tetragonal lanthanum vanadate (space group #141) | PBEsol | B$_{0}$ 116 GPa; vs experiment: LaVO4 (I41/amd): bulk modulus = 93 GPa (nanostructure, high-pressure XRD)